CeCdAsO (P4/nmm): theory against experiment

Volume: calculated: r2SCAN 20.32 Å³/atom | experiment: 20.05 Å³/atom (diffraction)